[LDA] trigonal ordered Ga0.5Al0.5N [P3m1, no. 156], -1.6% biaxial strain in the (10-10) plane: calculated minimum direct energy gap = 2.704 eV
[GW (G0W0 from PBE)] NaAlS2 [I41/amd]: calculated minimum direct energy gap = 3.730 eV
[PBE0@PBE] beta-Ge3N4 [P63/m, no. 176]: calculated minimum direct energy gap = 4.595 eV
[GLLB-SC] orthorhombic MoO3 [Cmcm, no. 63], -2.4% biaxial strain in the (010) plane: calculated minimum direct energy gap = 2.058 eV [experiment: MoO3 (orthorhombic alpha-MoO3, Pnma): smallest direct gap 3.2 eV (nanostructure, diffuse reflectance spectroscopy)]
[PBE+D3(BJ)] trigonal ordered WS0.25Se1.75 [P3m1, no. 156], -2.4% biaxial strain in the (0001) plane: calculated minimum direct energy gap = 1.463 eV
[GGA-PBEsol] tetragonal ordered Hf0.5Zr0.5O2 [I41/a, no. 88], +1% uniaxial strain along [001]: calculated minimum direct energy gap = 4.372 eV
[r²SCAN] trigonal Y2NAs [P3m1, no. 156], on the lattice of La2NAs: calculated minimum direct energy gap = 1.200 eV
[HSE06@PBE] tetragonal Al2BiLaO6 [I-42m, no. 121]: calculated minimum direct energy gap = 4.175 eV
[SCAN] trigonal Al2InSc3N6 [P3m1, no. 156], at 2 GPa: calculated minimum direct energy gap = 1.768 eV
[HSE] trigonal ordered Cd0.5Zn0.5Se [P3m1, no. 156]: calculated minimum direct energy gap = 1.481 eV [experiment: Cd0.5Zn0.5Se (alloy, F-43m): band gap 2.1 eV (experimental value quoted from Adachi's 2009 compilation)]
[GGA-PBEsol] cubic Mg3NH3 [Pm-3m, no. 221]: calculated minimum direct energy gap = 3.505 eV
[GW (G0W0 from PBE)] TiSnS4 [I-4], -3% uniaxial strain along [001]: calculated minimum direct energy gap = 2.575 eV
[r2SCAN+D4] trigonal ordered Ga0.5Al0.5Se0.75S0.25 [P3m1, no. 156], at 3 GPa: calculated minimum direct energy gap = 2.212 eV
[HSE06@PBE] wurtzite AlSb [P63mc, no. 186], -1.2% biaxial strain in the (0001) plane: calculated minimum direct energy gap = 1.701 eV [experiment: unstrained AlSb (F-43m): smallest direct gap 2.22 eV (300 K)]
[GGA-PBE] cubic ordered Zn2Sn0.5Si0.5O4 [F-43m, no. 216]: calculated minimum direct energy gap = 1.234 eV
[HSE] cubic ordered Sn0.5Si0.5O2 [F-43m, no. 216]: calculated minimum direct energy gap = 4.878 eV
[r²SCAN] cubic KI [Pm-3m, no. 221]: calculated minimum direct energy gap = 4.405 eV [experiment: KI (rocksalt, Fm-3m): band gap 6.2 eV]
[HSE06@PBE] rhombohedral ordered SnS1.25Se0.75 [R3m, no. 160]: calculated minimum direct energy gap = 1.407 eV [experiment: SnS1.25Se0.75 (alloy, P-3m1): optical gap 1.71 eV (300 K, piezoreflectance)]
[GGA-PBE] α-AlF3 [R-3c]: calculated minimum direct energy gap = 7.554 eV [experiment: band gap 11.0 eV (approximate value)]
[HSE06@PBE] Ga3AlSb4 [Pmm2] (remark: doubtful: the step to a band edge, which was taken from another method's bands, may not hold here): calculated minimum direct energy gap = 0.965 eV
[GW (G0W0 from LDA)] hexagonal WSeTe [P63mc, no. 186] (remark: doubtful): calculated minimum direct energy gap = 1.496 eV
[HSE06@PBE] Cd3SSe2 [P3m1]: calculated minimum direct energy gap = 1.340 eV
[PBE0@PBE] CdTeMoO6, nanosheet, +3% uniaxial strain in its plane, at right angles to a shortest lattice vector, other dimensions held: calculated minimum direct energy gap = 5.603 eV
[HSE] tetragonal BaO2 [I4/mmm, no. 139], +1% uniaxial strain along [100]: calculated minimum direct energy gap = 3.725 eV